Simulation summary

LiNiPO₄ (lithium nickel phosphate) in Imma by r2SCAN+U -> cell volume per atom 9 Å³ per atom [experiment: LiNiPO4 (Pnma): volume 9.81 Å³/atom (diffraction)]
Al₃₂O₄₇ in P1 by r²SCAN -> cell volume per atom 9 Å³ per atom
GaHfNbO₆ in I4̄ by r²SCAN -> calculated smallest direct band-gap energy E_g,dir 2.81 eV
Ga6Al4O15 in C2/m by r²SCAN -> cell volume per atom 10 Å³ per atom
zinc-blende ZnS, wavelength: 193 by HSE -> n(193 nm, HSE06) 2.88, optical birefringence at a wavelength of 193 nm based on the HSE06 electronic structure 0.000
Zn₂NiO₄ in P4₁22, temperature: 300 by r2SCAN+U -> r²SCAN+U Boltzmann transport lattice thermal conductivity κ_lat along [001] at 300 K 15.74 W/m·K
Ta₂MnB₂ in P4/mbm by r²SCAN -> maximum atomic magnetic moment μ_max 1.36 Bohr magnetons, magnetization 0.00 T, magnitude of the spin polarization at the Fermi level 0.00 %, FM stabilisation energy against the most favourable competing order -27 meV per magnetic atom
LaPdO₂ in I4/mcm, non-spin-polarized by r²SCAN -> cell volume per atom 15 Å³ per atom
monazite-type CaSO4 in P21/c by r2SCAN+rVV10 -> ρ_calc 3.24 g cm⁻³, formation energy with respect to competing phases 20 meV/atom, E_coh 5.21 eV/atom [experiment: CaSO4 (CaSO4 II (anhydrite), Cmcm): density 2.96 g/cm³; CaSO4 (Cmcm): cohesive energy 2887.8 kJ/mol (298 K, enthalpy of atomisation at 298.15 K)]
MgSiAs₂ (magnesium silicon arsenide) in P4̄2c, (116) surface plane by r²SCAN -> surface energy 0.7 J m⁻²
AgAuICl in Cc by HSEsol -> calculated band gap 3.0 eV
Na₂Cd₃SnO₆ in Fddd, (103) surface plane by r²SCAN -> surface energy 0.7 J m⁻²
AuO₂ (gold dioxide) in P4₂/mnm, (210) surface plane by r²SCAN -> surface energy 0.8 J m⁻²
MnPdPt2O6 in R3 by r2SCAN+U -> formation energy -0.9 eV/atom
B1 cadmium sulfide by r2SCAN+rVV10 -> magnetization M 0.0 μB per atom
Cu2ZnNiO4 in P2/c by r2SCAN+U -> G 63 GPa, Young's modulus 168 GPa